r2SCAN predicts that Ga$_4$RhFeSc$_2$ (space group Amm2, No. 38) has a V/N of 16.3 A^3/atom.

r²SCAN+U+rVV10 gives UNiCl$_6$ (space group C2/m, No. 12) a V/N of 25.2 A^3/atom.

r²SCAN+U gives TiSrKF$_6$ (space group Imma, No. 74) a V/N of 16.5 A^3/atom.

r2SCAN predicts that Sn$_4$AgPt$_2$ (space group R$\bar{3}$m, No. 166) has a V/N of 22.2 A^3/atom.

r2SCAN predicts that Mg$_5$Y$_4$ (space group I4/mmm, No. 139) has a V/N of 27.7 A^3/atom.

r2SCAN gives SnNi$_2$La (space group Pnma, No. 62) a V/N of 19.6 A^3/atom.

r2SCAN predicts that YCu2Ge2 (space group P4/nmm) has a V/N of 16.8 A^3/atom.

r2SCAN gives ZrV2Al4 (space group I4/mmm) a V/N of 16.0 A^3/atom.

r2SCAN predicts that CrSiPO (space group P4/nmm) has a V/N of 16.3 A^3/atom.

r2SCAN predicts that Rb3CaHg2F9 (space group P-3m1) has a V/N of 18.3 A^3/atom.

r2SCAN gives AlRu$_3$Sc$_2$ (space group Cmmm, No. 65) a V/N of 15.3 A^3/atom.

r2SCAN gives Ce5ZrN6 (space group C2/m) a V/N of 15.5 A^3/atom.

r²SCAN+rVV10 predicts that Pt$_2$PdBr$_6$ (space group C2/c, No. 15) has a V/N of 27.1 A^3/atom.

r2SCAN predicts that Pt9ZnSn2 (space group P4/mmm) has a V/N of 15.8 A^3/atom.

r²SCAN+rVV10 gives C9H6O7Sr (space group P-1) a V/N of 10.2 A^3/atom. Measurements on it find a volume of 10.61 Å³/atom (200 K, diffraction).

r2SCAN predicts that K3ReH8 (space group I-42m) has a V/N of 13.1 A^3/atom.

r2SCAN predicts that Zr$_3$Mn$_2$S$_8$ (space group C2/m, No. 12) has a V/N of 21.8 A^3/atom.

r²SCAN+rVV10 predicts that C$_{14}$H$_8$Cl$_3$N$_3$O$_5$Pb (space group P$\bar{1}$, No. 2) has a V/N of 11.8 A^3/atom.

r2SCAN predicts that PuZnBaO$_5$ (space group C2/c, No. 15) has a V/N of 16.1 A^3/atom.

r2SCAN predicts that Zn$_4$Ni$_2$Y$_3$ (space group C2/m, No. 12) has a V/N of 18.9 A^3/atom.

r2SCAN gives IrW$_4$Ta$_5$ (space group P4/mmm, No. 123) a V/N of 16.7 A^3/atom.

r2SCAN predicts that In$_3$Pd$_{12}$Co (space group P4/mmm, No. 123) has a V/N of 15.5 A^3/atom.

r2SCAN gives SnZnSc (space group P6$_3$/mmc, No. 194) a V/N of 20.6 A^3/atom.

r2SCAN predicts that GaZn$_2$La$_3$ (space group P4/mmm, No. 123) has a V/N of 26.6 A^3/atom.